| crystal | symmetry | case | functional | remark | result | measured |
|---|---|---|---|---|---|---|
| monoclinic CuF2 | P2_1/c | - | SCAN | in its own antiferromagnetic order | magnetic moment 0.0 μB per atom | - |
| hetaerolite (Mn2ZnO4) | - | - | revPBE+D3 | - | highest phonon at Γ with LO-TO splitting 669 cm⁻¹ | - |
| hexagonal CrH | P63/mmc | - | HSE06+D3 | - | lattice constant a 2.874 Å; lattice constant c 4.640 Å | a = 2.727 Å (hcp) |
| K3B6O10Cl | R3m | - | rVV10 | - | formation energy -2.5 eV per atom | - |
| LuN | Fm-3m | - | MS2 | - | lattice constant a 4.733 Å | a = 4.753 Å (NaCl type) |
| calciotantite (Ta4CaO11) | - | using the r²SCAN-relaxed structure | G0W0 from HSE06 | - | theoretical band gap 5.9 eV | band gap 4.5 eV (optical transmission) |
| SrN2O6 | Pa-3 | - | optB88-vdW | - | elastic constant C33 48.3 GPa; elastic constant C44 19.7 GPa; elastic constant C66 19.7 GPa | C44 15.9 GPa (cubic, single crystal, 293 K) |
| CuCdSe2O6 | P2_1/c | - | SCAN | - | lattice constant a 7.496 Å; lattice constant b 10.440 Å; lattice constant c 7.261 Å; cell angle β 93.71 degrees | - |